First-principles data

Formula & Symmetry & Functional & Remark & ΔH$_{f}$ [eV per atom] & experimental value \\
\hline
SnGeSeTe & #160 & DFT-PBEsol & doubtful: it includes the strain energy of another functional's geometry & -0.2 & - \\
CuAl2-type Ta2Ni & I4/mcm & PET-OMat-S (machine-learned potential) & - & -0.2 & - \\
PbCdTe$_{2}$ & #166 & DFT-PBEsol & - & -0.3 & - \\
ordered Fe$_{2}$As$_{0.5}$P$_{0.5}$ & #99 & revPBE & not the ground state; doubtful: it includes the strain energy of another functional's geometry & -0.1 & - \\
FeCoPt$_{2}$ & #47 & DFT-PBE & doubtful: the run may have ended in a false, metastable or unconverged electronic or spin state & 0.0 & - \\
WMo$_{2}$VO$_{8}$ & #8 & PBE+D3(BJ) & - & -1.9 & - \\
VPtNi & #47 & DFT-PBEsol & - & -0.4 & - \\
thorium brannerite (ThTi$_{2}$O$_{6}$) & - & DFT (r2SCAN) & - & -3.6 & formation enthalpy -3097 kJ/mol (298 K, oxide melt drop solution calorimetry) \\